DFT results

SrHgAs2O7 [P-1], N substituting for O (site 4 of 7), 1 in 28 by SOGGA => calculated largest Eg near the Fermi energy 0.736 eV, calculated E_gap (HOMO-LUMO) 0.736 eV
ordered ZnS0.875Se0.125 [#115], substitutional Hg impurity at the Zn site (Hg_Zn) (site 3 of 4), 6.25% Hg by HSE06 hybrid DFT => calculated largest Eg near the Fermi energy 2.677 eV, calculated E_gap (HOMO-LUMO) 2.677 eV
K2SCl6 [#225] by RS-DDH => calculated largest Eg near the Fermi energy 3.768 eV, calculated E_gap (HOMO-LUMO) 3.768 eV
MgCdIn4O8 [#12], neutral native O interstitial (O_i), 28-atom cell by RS-DDH => calculated largest Eg near the Fermi energy 2.760 eV, calculated E_gap (HOMO-LUMO) 2.760 eV
stishovite (SiO2), substitutional As impurity at the Si site (As_Si), 1 in 8 by DFT-LDA (remark: doubtful) => calculated largest Eg near the Fermi energy 2.470 eV [experimental value: undoped SiO2 (P42/mnm): optical gap = 8.75 eV (single crystal, 290 K, optical absorption threshold)]
Y2V2O7 [#12], substitutional Cl impurity at the O site (Cl_O) (site 3 of 3), 1 in 21 by GGA-PBEsol => calculated largest Eg near the Fermi energy 2.478 eV, calculated E_gap (HOMO-LUMO) 0.213 eV
vacancy-ordered double perovskite Rb2PtCl6 by GW (G0W0 from r2SCAN) => calculated largest Eg near the Fermi energy 4.399 eV, calculated E_gap (HOMO-LUMO) 4.399 eV
ScSbSe2Te, sheet by HSE06 hybrid DFT => calculated largest Eg near the Fermi energy 1.528 eV, calculated E_gap (HOMO-LUMO) 1.528 eV
Hg3Zn3Se2Te4 [Pmm2], neutral Zn-on-Hg antisite (site 2 of 3), 24-atom cell by HSE06 hybrid DFT => calculated largest Eg near the Fermi energy 0.785 eV, calculated E_gap (HOMO-LUMO) 0.785 eV
ordered ZnS0.75Te0.25 [#115] by DD-r2SCANH => calculated largest Eg near the Fermi energy 2.575 eV, calculated E_gap (HOMO-LUMO) 2.575 eV
GeSe2 [I-42d], I substituting for Se, 1 in 32 by r2SCAN+rVV10 => calculated largest Eg near the Fermi energy 1.182 eV, calculated E_gap (HOMO-LUMO) 0.405 eV [experimental value: undoped GeSe2 (amorphous): optical gap = 2.25 eV]
half-Heusler TiRhSb [F-43m], Ta substituting for Ti, 1 in 8 by TASK => calculated largest Eg near the Fermi energy 1.003 eV, calculated E_gap (HOMO-LUMO) 0.000 eV